DFT results

* orthorhombic copper germanium selenide: r2SCAN lattice constant a 3.988 Å, lattice constant b 11.73 Å, lattice constant c 5.540 Å, density 5.596 g/cm³, mean distance to the nearest neighbour 2.387 Å; vs experimental value: a = 11.865, b = 3.953, c = 5.492 Å (polycrystal, powder XRD, on the paper's own axes), density 5.57 g/cm³
* Co4InSn2Sb in I4/mmm, on the lattice of Ag4InSn2Sb: HSE06 density of states within about 0.2 eV of the Fermi level 0.521 states/eV per atom, spin polarisation near the Fermi level -12.13 %, largest spin moment on one atom 2.080 μB
* In6WO12 in R-3, +1.8% shear strain between [1-100] and [0001]: r2SCAN mean electron mass 0.27 m_e
* Fe2Pt3Cu2 in C2/m: r2SCAN energy of formation -0.2 eV/atom
* ZrSiC2 in P3m1, +1.5% biaxial strain in the (0001) plane: PBEsol volume 13 Å³/atom
* EuMg2Ag4 in I4/mmm: HSE06 net moment 1.0 μB/atom
* Ga4AlInN6 in Cmmm, +0.8% uniaxial strain along [001]: HSE06 longest distance from Ga to its first shell of neighbours 2.161 Å, mean transverse strain -0.249 %
* corundum-type divanadium trioxide in R-3c, +1.12% shear strain between [0001] and [11-20]: PBEsol+DMFT largest lasting moment of a d shell in the paramagnet 1.644 μB, largest instantaneous moment of a d shell 2.072 μB, mass enhancement of the quasiparticles 4.942
* ordered Cd0.75Hg0.25Te in Fmm2, +1.5% uniaxial strain along [110], other dimensions held: evGW0@r2SCAN computed band gap 1.0 eV; vs experimental value: Cd0.75Hg0.25Te (alloy, F-43m): optical gap 1.15 eV (film, electrodeposited as x = 0.72, annealed at 300 C with Hg loss, optical absorption)
* MnCo4Pd4 in I4/mmm: MACE-MPA-0 (machine-learned potential) (remark: without LO-TO splitting) top optical phonon 242 cm-1
* Ir3Fe in Cmcm, +1% biaxial strain in the (001) plane: N12 density of states within about 0.4 eV of the Fermi level 1.159 states/eV per atom, largest spin moment on one atom 2.212 μB
* Cs2RbAsF6 in Fm-3m: N12-SX volume 21 Å³/atom
* ZnAl2ZrN4 in Pm: r2SCAN mean electron mass 0.36 m_e
* silicon(IV) selenide (SiSe2) in P6_3/mmc: HSE06+D3(BJ) (remark: doubtful: it includes the strain energy of another functional's geometry) energy of formation 0.1 eV/atom; vs experimental value: SiSe2 (Ibam): formation enthalpy -180 kJ/mol (298 K, thermochemical tables)
* Ni9Al2Si in P4/mmm, at 3 GPa: PBEsol volume 11 Å³/atom
* CrNbF6 in P4/mmm, spins ferromagnetic: LDA (remark: doubtful: it includes the strain energy of another functional's geometry) energy of formation -2.8 eV/atom
* Mg2AgAuSe4 in Cmmm: MACE-MPA-0 (machine-learned potential) bulk modulus 51 GPa
* NbGeC2 in P3m1: SevenNet-l3i5 (machine-learned potential) bulk modulus 177 GPa
* Mn2Fe5Pt3 in P2/m: PBEsol (remark: doubtful) density of states within about 0.2 eV of the Fermi level 0.951 states/eV per atom, spin polarisation near the Fermi level 5.14 %, largest spin moment on one atom 2.759 μB
* LiMn3C in Pm-3m: PBEsol energy of formation 0.1 eV/atom
* 1T-Sc2CCl2: HISS computed smallest direct gap 2.445 eV, hole mass (harmonic mean over directions) 0.961 m_e
* SrHg2InBi in C2/m: PBEsol+D3(BJ) (remark: doubtful: it includes the strain energy of another functional's geometry) energy of formation -0.4 eV/atom
* Sc2TiZnN in P4/mmm: vdW-DF-C09 (remark: doubtful: it includes the strain energy of another functional's geometry) energy of formation -1.1 eV/atom
* K3SiBr7 in P4/mbm: PBEsol volume 32 Å³/atom
* C18H10F2N2O4 in P21/c: rVV10 volume 10 Å³/atom; vs experimental value: volume 10.41 Å³/atom (293 K, diffraction)
* ordered Ga0.5Al0.5N in Cm, +0.75% biaxial strain in the (100) plane: r2SCAN lattice constant a 11.54 Å, lattice constant b 3.170 Å, lattice constant c 5.486 Å, density 4.694 g/cm³, mean distance to the nearest neighbour 1.911 Å, shortest distance from Al to its first shell of neighbours 1.890 Å
* Cs2PbTe2 in Ibam: HSE06 volume 52 Å³/atom
* Cs2CeI6 in Fm-3m: r2SCAN energy of formation -1.8 eV/atom
* HfZrSiO6 in I4mm: HSE06 computed band gap 1.8 eV
* Bi2Si3O9 in P6_3/m, at 6 GPa: PBEsol computed smallest direct gap 3.433 eV
* TiNb3S4Se4 in P3m1, at 4.5 GPa: r2SCAN+D3(BJ)-ATM volume 19 Å³/atom
* Mn3CoMoGe3 in P6_322: MACE-MPA-0 (machine-learned potential) elastic constant C44 44.84 GPa, Poisson's ratio (Hill average) 0.304, longitudinal speed of sound in a polycrystal 4.988 km/s, transverse speed of sound in a polycrystal 2.646 km/s, elastic Debye temperature 362.4 K